Ti3AsN [Cmcm, no. 63]; DFT-PBEsol; density of states within about 0.4 eV of the Fermi energy 0.532 states/eV per atom
ScTiCu4Al2 [Fddd, no. 70], neutral scandium on the aluminum site, 32-atom supercell; DFT-PBEsol; density of states within about 0.4 eV of the Fermi energy 0.420 states/eV per atom
PtCoO2 [R-3m, no. 166], zinc substituting for cobalt, 1-in-7 replacement; DFT-HSE06; density of states within about 0.4 eV of the Fermi energy 0.091 states/eV per atom
Ti4PdS8 [C2/m], neutral S vacancy (site 2 of 3), 26-atom cell; HISS; density of states within about 0.4 eV of the Fermi energy 0.305 states/eV per atom
fluorite-type PtSn2, ruthenium substituting for platinum, 1-in-8 replacement; DFT-HSE06 (remark: doubtful); density of states within about 0.4 eV of the Fermi energy 0.231 states/eV per atom
CaMgAl4 [F-43m, no. 216], neutral aluminum on the magnesium site, 48-atom supercell; optB88-vdW (remark: doubtful); density of states within about 0.4 eV of the Fermi energy 0.562 states/eV per atom
SrHfP2 [R3m], neutral Li interstitial, 28-atom cell; TASK; density of states within about 0.4 eV of the Fermi energy 0.153 states/eV per atom
TiRh5As [P4/mmm, no. 123], neutral rhodium on the titanium site, 28-atom supercell; DFT-r2SCAN; density of states within about 0.4 eV of the Fermi energy 0.824 states/eV per atom
La4Lu2IrTe2 [Amm2, no. 38]; optPBE-vdW; density of states within about 0.4 eV of the Fermi energy 0.998 states/eV per atom
In4Ga2N3As3 [P3m1, no. 156], cadmium substituting for indium (site 4 of 4), 1-in-16 replacement; HISS; density of states within about 0.4 eV of the Fermi energy 0.089 states/eV per atom
Sc2AgGa [Fm-3m], Pb substituting for Ga, 1 in 8; HISS; density of states within about 0.4 eV of the Fermi energy 0.452 states/eV per atom
TiCu2Al [Fm-3m], Na substituting for Cu, 1 in 16; DFT-PBEsol; density of states within about 0.4 eV of the Fermi energy 0.475 states/eV per atom
PdAu5In2 [Pbam, no. 55]; DFT-PBEsol; density of states within about 0.4 eV of the Fermi energy 0.363 states/eV per atom
TaRuRh2 [P4/mmm, no. 123], neutral ruthenium on the tantalum site, 32-atom supercell; DFT-HSE06; density of states within about 0.4 eV of the Fermi energy 0.485 states/eV per atom
Mo6PtGa [Pm-3], neutral Ga-on-Mo antisite, 32-atom cell; DFT-HSE06; density of states within about 0.4 eV of the Fermi energy 0.518 states/eV per atom
Sc2RuAl3 [P6_3/mmc, no. 194]; DFT-HSE06; density of states within about 0.4 eV of the Fermi energy 0.446 states/eV per atom
L12 Fe3Pt [Pm-3m]; WC; density of states within about 0.4 eV of the Fermi energy 1.206 states/eV per atom; spin polarization ratio near the Fermi energy -43.74 %; maximum local spin moment 2.627 μB; vs measured: ordered moment = 2.7 μB (for Fe)
Mg5Sc4 [I4/mmm]; DFT-HSE06 (remark: doubtful: the average over energy may be far from the value at the Fermi level itself, and can even change the other way); density of states within about 0.4 eV of the Fermi energy 0.718 states/eV per atom
IrRh2Al3 [P4/mmm], neutral Ir-on-Al antisite (next to 8 Rh), 24-atom cell; DFT-r2SCAN; density of states within about 0.4 eV of the Fermi energy 0.389 states/eV per atom
CaPtZnAl2 [I4mm, no. 107], neutral platinum monovacancy, 25-atom supercell; DFT-HSE06; density of states within about 0.4 eV of the Fermi energy 0.404 states/eV per atom
Hf2BTe [R-3m, no. 166]; DFT-PBEsol; density of states within about 0.4 eV of the Fermi energy 0.413 states/eV per atom
Rb2CoNi2S4 [Fmmm, no. 69]; DFT-PBEsol; density of states within about 0.4 eV of the Fermi energy 0.344 states/eV per atom; spin polarization ratio near the Fermi energy -63.87 %; maximum local spin moment 0.862 μB
ScPt5Pd2 [C2/m, no. 12], nickel substituting for platinum (next to 8 Pt and 4 Sc), 1-in-20 replacement; DFT-HSE06; density of states within about 0.4 eV of the Fermi energy 0.524 states/eV per atom; spin polarization ratio near the Fermi energy -15.67 %; net spin magnetization integrated over the cell 5.631 μB; maximum local spin moment 1.329 μB
HfZrC2 [P-3m1, no. 164], neutral zirconium monovacancy (site 1 of 2), 36-atom supercell; DFT-PBEsol; density of states within about 0.4 eV of the Fermi energy 0.299 states/eV per atom